Calculated properties

| Crystal | Space group | Case | Functional | Remark | Result | measured |
|---|---|---|---|---|---|---|
| beta′-MgAg | - | biaxial ε∥ = -0.75%, (111) plane | SevenNet-0 (machine-learned potential) | - | lowest zone-center optical phonon frequency (negative if imaginary) 168.9 cm-1 | - |
| Fe7Co4Ni3 | Pm | - | PBEsol | - | net magnetic moment μ 1.82 μ_B/atom | - |
| Al2GaP3 | Cc, monoclinic | - | PBE | - | average volume per atom 21.1 Å3/atom | - |
| Mn2PCl | P3m1, trigonal | - | rVV10 | - | ΔHf -0.24 eV atom⁻¹ | - |
| hafnium disulphide (HfS2) | P63mc, hexagonal | - | optB88-vdW | - | average volume per atom 22.5 Å3/atom | - |
| Nb3Pb | Pm-3m, cubic | - | PBEsol | - | average volume per atom 18.6 Å3/atom | Nb3Pb (Pm-3n): volume 18.30 Å³/atom (diffraction) |
| Co2GeSi | P21, monoclinic | +2.4% axial strain along [001] at fixed cross-section | r²SCAN | without LO-TO splitting | maximum zone-center phonon frequency (no LO-TO splitting) 411 cm-1 | - |
| Ca6SnSiN2 | Fm-3m, cubic | - | MACE-MPA-0 (machine-learned potential) | - | average volume per atom 24.2 Å3/atom | - |
| iron sulfarsenide (FeAsS) | P21/c, monoclinic | - | PET-MAD-S 1.6 (machine-learned potential) | - | average volume per atom 14.2 Å3/atom | volume 14.62 Å³/atom (diffraction) |
| SbVCl4I4 | Pmmm, orthorhombic | - | LDA | - | net magnetic moment μ 0.08 μ_B/atom | - |
| ZrTaF6 | Fm-3m, cubic | in the ZrVF6 lattice | PBE | - | average Ta-site bond length (6 nearest neighbors) 2.026 Å | - |
| Mn2Ni4CdSi | R-3m | - | SevenNet-l3i5 (machine-learned potential) | - | lowest zone-center optical phonon frequency (negative if imaginary) 84.08 cm-1 | - |